Simulation summary

Q: What does PET-OMat-S (machine-learned potential) give for CrPt5 [P4/mmm] (-0.5% biaxial strain in the (001) plane)?
A: The energy relative to the unstrained cell is 0.604 meV/atom and the mean in-plane stress, positive in tension is -1.314 GPa.

Q: What does DFT (LDA) give for Hg2Cd3S4Te [R3m] (remark: doubtful: it includes the strain energy of another functional's geometry)?
A: The formation energy is -0.47 eV/atom.

Task: estimate the r²SCAN+D3(BJ) result for orthorhombic Nb1 Re1 S8 Zr2 [Imm2, #44] ([001] axis strained uniaxially by -0.75%).
Answer: lattice constant a 3.384 Å, lattice constant b 24.65 Å, lattice constant c 5.809 Å, density 4.922 g/cm³, mean distance to the nearest neighbour 2.458 Å and shortest distance from Nb to its first shell of neighbours 2.487 Å

Q: What does MACE-MPA-0 (machine-learned potential) give for tetragonal Ge1 Mn2 W1 [P4/mmm, #123]?
A: The formation energy is -0.04 eV/atom.

Task: estimate the DFT-PBEsol result for tetragonal Ga4 Ir1 Rh1 [P4/mmm, #123].
Answer: density of states within about 0.2 eV of the Fermi level 0.465 states/eV per atom

Task: estimate the PET-OMAD-S (machine-learned potential) result for cubic Al1 Au2 Zr1 [Fm-3m, #225].
Answer: longitudinal speed of sound in a polycrystal 3.630 km/s, transverse speed of sound in a polycrystal 1.157 km/s and elastic Debye temperature 150.6 K

Q: What does optPBE-vdW give for NbW3Se8 [Pmm2]?
A: The density of states within about 0.4 eV of the Fermi level is 0.323 states/eV per atom.

Q: What does DFT (LDA) give for hexagonal B1 Fe6 Ge2 [P-62m, #189] (remark: doubtful: it includes the strain energy of another functional's geometry)?
A: The formation energy is -0.21 eV/atom.

Q: What does DFT-PBEsol give for tetragonal Co1 Hf5 Ir4 [P4/mmm, #123] (remark: not the ground state)?
A: The magnetic moment is 0.15 μB/atom.

Task: estimate the DFT (r2SCAN) result for tetragonal Al1 Ga1 In1 P3 [I4mm, #107] (in the unit cell of InGaAlAs3).
Answer: calculated band gap 0.00 eV

Task: estimate the DFT (r2SCAN) result for cubic As4 Ge1 S8 [F-43m, #216] (external pressure of 4.5 GPa).
Answer: lattice constant a 10.27 Å, density 3.858 g/cm³ and mean distance to the nearest neighbour 2.328 Å

Task: estimate the hybrid DFT (HSE06) result for cubic Rh1 Ru1 Ti1 Tl1 [F-43m, #216].
Answer: volume 15.6 Å³/atom

Task: estimate the AM05 result for hexagonal Al3 Nb2 Ni1 [P63/mmc, #194] (+1.2% equibiaxial strain in (10-10)).
Answer: calculated band gap 0.00 eV

Q: What does DFT (r2SCAN) give for WCo2Zn [P4/mmm]?
A: The formation energy is 0.12 eV/atom.

Task: estimate the optB88-vdW result for monoclinic Ag3 Se4 Zr1 [Pc, #7].
Answer: density of states within about 0.4 eV of the Fermi level 0.406 states/eV per atom

Task: estimate the WC result for orthorhombic Hf1 Nb2 O8 W1 [Cmmm, #65].
Answer: formation energy -2.66 eV/atom

Task: estimate the DFT-PBEsol result for orthorhombic Al2 As1 P1 [Pmn21, #31] ([010] axis strained uniaxially by -2.4%).
Answer: longest distance from As to its first shell of neighbours 2.465 Å and mean transverse strain 0.631 %

Experimentally, C2 N2 S2 Se1 (Pnma) has a = 9.89, b = 13.036, c = 4.423 Å (diffraction structure refinement, on the paper's own axes).
Task: estimate the r²SCAN+D3(BJ) result for orthorhombic C2 N2 S2 Se1 [Pnma, #62] (external pressure of 1.5 GPa).
Answer: lattice constant a 9.440 Å, lattice constant b 12.55 Å, lattice constant c 4.159 Å, density 2.631 g/cm³, mean distance to the nearest neighbour 1.460 Å and shortest distance from N to its first shell of neighbours 1.163 Å

Task: estimate the DFT-PBEsol result for rhombohedral Ni1 Pd1 Pt2 Sc4 [R-3m, #166].
Answer: volume 16.9 Å³/atom

Task: estimate the HSEsol result for monoclinic Cr10 W1 [C2/m, #12] (+1% equibiaxial strain in (010), other strain components zero).
Answer: calculated band gap 0.00 eV

Q: What does hybrid DFT (HSE06) give for tetragonal Ag2 Mg1 Sn1 [P4/mmm, #123]?
A: The formation energy is -0.12 eV/atom.

Q: What does hybrid DFT (HSE06) give for an ultrathin sheet of Hf3 S8 Ti1 (+3% in-plane biaxial strain)?
A: The mean distance to the nearest neighbour is 2.517 Å, the height between the outermost atoms is 2.833 Å, the shortest distance from S to its first shell of neighbours is 2.445 Å and the longest distance from S to its first shell of neighbours is 2.585 Å.

When unstrained PbS (Fm-3m) is measured, the hole mass is 0.1 m_e.
Task: estimate the r²SCAN+rVV10 result for hexagonal lead sulfide [P63mc, #186] (-2% equibiaxial strain in (0001)).
Answer: hole mass (harmonic mean over directions) 0.371 m_e, energy relative to the unstrained cell 3.949 meV/atom and mean in-plane stress, positive in tension -1.060 GPa

Task: estimate the DFT (r2SCAN) result for CdTiN2 [I-42d].
Answer: formation energy -0.89 eV/atom

Task: estimate the BEEF-vdW result for tetragonal Co1 Fe4 Ga5 [P4/mmm, #123] (-1% equibiaxial strain in (001)).
Answer: density of states within about 0.2 eV of the Fermi level 0.982 states/eV per atom, spin polarisation near the Fermi level -68.90 % and largest spin moment on one atom 0.732 μB

Task: estimate the DFT-PBEsol result for hexagonal Al1 Mn1 Nb1 [P63/mmc, #194] (without spin polarization).
Answer: volume 14.2 Å³/atom

Q: What does DFT (LDA) give for rhombohedral cadmium metastannate [R-3c, #167] (remark: doubtful: it includes the strain energy of another functional's geometry)?
A: The formation energy is -1.70 eV/atom.

Task: estimate the SevenNet-l3i5 (machine-learned potential) result for tetragonal Hg4 S2 Se3 Zn1 [I-4m2, #119].
Answer: shear modulus (Hill average) 14.33 GPa, Young's modulus (Hill average) 39.08 GPa, elastic constant C11 68.71 GPa, elastic constant C12 30.60 GPa, elastic constant C13 42.76 GPa and elastic constant C33 61.19 GPa

Q: What does r²SCAN+D3(BJ) give for monoclinic C5H11NO2 [P21/c, #14] (external pressure of 2 GPa) (remark: without LO-TO splitting)?
A: The highest zone-center phonon is 3564 cm-1.

Q: What does OFR2 give for triclinic B1 C2 Sc2 Ta2 [P1, #1] (remark: doubtful: it includes the strain energy of another functional's geometry)?
A: The formation energy is -0.58 eV/atom.

Q: What does CHGNet 0.3.0+D3(BJ) (machine-learned potential) give for rhombohedral H1 S2 V1 [R3m, #160] ([1-100] axis strained uniaxially by +2%) (remark: doubtful: it relaxed to a cell whose proportions differ from the given one's by over 8%)?
A: The volume is 12.4 Å³/atom.

Task: estimate the DFT (r2SCAN) result for Sc2Hf2Pd9Pt3 [I4/mmm].
Answer: lattice constant a 5.620 Å, lattice constant c 15.99 Å, density 13.08 g/cm³ and mean distance to the nearest neighbour 2.804 Å